Computed values

ZrHfO4 in P-4m2; WC (remark: doubtful: it includes the strain energy of another functional's geometry); formation enthalpy: -3.61 eV atom⁻¹
Sr<sub>4</sub>ScNbSe<sub>8</sub> in C2/m; GGA-PBEsol (remark: doubtful: it includes the strain energy of another functional's geometry); formation enthalpy: -1.51 eV atom⁻¹
Sr<sub>2</sub>SiN<sub>2</sub>Cl<sub>2</sub> in C2/m; SevenNet-0 (machine-learned potential); formation enthalpy: -1.39 eV atom⁻¹
α-trisilicon tetranitride; GGA-PBEsol; formation enthalpy: -1.26 eV atom⁻¹ [expt.: formation enthalpy -828.7 kJ/mol (powder, 298.15 K, fluorine combustion calorimetry)]
MgLu<sub>4</sub>Pd<sub>2</sub>Zn in R-3m; WC (remark: doubtful: it includes the strain energy of another functional's geometry); formation enthalpy: -0.51 eV atom⁻¹
HfNb<sub>4</sub>VN<sub>6</sub> in P3m1; GGA-PBEsol; formation enthalpy: -1.32 eV atom⁻¹
Ba<sub>6</sub>Y<sub>2</sub>Fe<sub>4</sub>O<sub>15</sub> in C2; PBE+U; formation enthalpy: -2.79 eV atom⁻¹
Y<sub>2</sub>Sc<sub>3</sub>In<sub>2</sub>N<sub>7</sub> in Imm2; GGA-PBE; formation enthalpy: -1.17 eV atom⁻¹
Zn<sub>2</sub>SSe in R3m; GGA-PBE (remark: doubtful: it includes the strain energy of another functional's geometry); formation enthalpy: -0.74 eV atom⁻¹
HfWO<sub>5</sub> in Pmn2<sub>1</sub>; r²SCAN (remark: doubtful: it includes the strain energy of another functional's geometry); formation enthalpy: -2.84 eV atom⁻¹
Pb3V4O13 in R3m; PBE+U; formation enthalpy: -2.08 eV atom⁻¹
PbSi in Pm-3m; PET-OMAD-S (machine-learned potential); formation enthalpy: 0.51 eV atom⁻¹
Ta<sub>2</sub>NbC<sub>3</sub> in Ima2; r2SCAN+rVV10 (remark: doubtful: it includes the strain energy of another functional's geometry); formation enthalpy: -0.18 eV atom⁻¹
HfMoN<sub>2</sub> in P-3m1; PET-OMat-S (machine-learned potential); formation enthalpy: -0.89 eV atom⁻¹
WMo<sub>3</sub>S<sub>2</sub>Te<sub>6</sub> in Imm2; DFT-LDA (remark: doubtful: it includes the strain energy of another functional's geometry); formation enthalpy: -0.39 eV atom⁻¹
Ta<sub>2</sub>Ti<sub>2</sub>CN<sub>3</sub> in Cm; DFT-LDA (remark: doubtful: it includes the strain energy of another functional's geometry); formation enthalpy: -1.39 eV atom⁻¹
InGaSiO<sub>4</sub> in C2/m; GGA-PBEsol; formation enthalpy: -1.79 eV atom⁻¹
Hf<sub>2</sub>TiO<sub>6</sub> in P-3m1; r²SCAN; formation enthalpy: -3.58 eV atom⁻¹
GaNiO<sub>3</sub> in R-3; GGA-PBE (remark: not the ground state; doubtful: it includes the strain energy of another functional's geometry); formation enthalpy: -1.15 eV atom⁻¹
CsCuI<sub>3</sub> in P6<sub>3</sub>/mmc; GGA-PBEsol; formation enthalpy: -0.84 eV atom⁻¹
BaZrGe<sub>2</sub>O<sub>7</sub> in Imma; GGA-PBE (remark: doubtful: it includes the strain energy of another functional's geometry); formation enthalpy: -2.21 eV atom⁻¹
AuCu3-type YTl<sub>3</sub> in Pm-3m; WC; formation enthalpy: -0.34 eV atom⁻¹
Ag2GaInTe4 in I-4; BLYP (remark: doubtful: it includes the strain energy of another functional's geometry); formation enthalpy: -0.19 eV atom⁻¹
SnSi<sub>5</sub>Ge<sub>6</sub> in Pm; r²SCAN; formation enthalpy: 0.05 eV atom⁻¹
W2Mo2S7Se in Pm; r2SCAN+D3(BJ); formation enthalpy: -0.98 eV atom⁻¹
TaCo<sub>7</sub> in P4/mmm; GGA-PBEsol; formation enthalpy: -0.08 eV atom⁻¹
GeC2O6 in C2; GGA-PBE; formation enthalpy: -1.07 eV atom⁻¹
PbCd<sub>5</sub>S<sub>3</sub>Se<sub>3</sub> in Cm; optB88-vdW (remark: doubtful: it includes the strain energy of another functional's geometry); formation enthalpy: -0.59 eV atom⁻¹
Pt<sub>2</sub>CoCu<sub>9</sub> in P4/mmm; optB86b-vdW (remark: doubtful: it includes the strain energy of another functional's geometry); formation enthalpy: -0.02 eV atom⁻¹
Zn2InAl3O8 in R-3m; GGA-PBE (remark: doubtful: it includes the strain energy of another functional's geometry); formation enthalpy: -2.25 eV atom⁻¹
PtSSe in P3m1, P3m1 order with 25% unlike pairs; r2SCAN+D3(BJ) (remark: doubtful: it includes the strain energy of another functional's geometry); formation enthalpy: -0.45 eV atom⁻¹
InNbO<sub>4</sub> (indium orthoniobate) in P-4m2; optB88-vdW; formation enthalpy: -2.41 eV atom⁻¹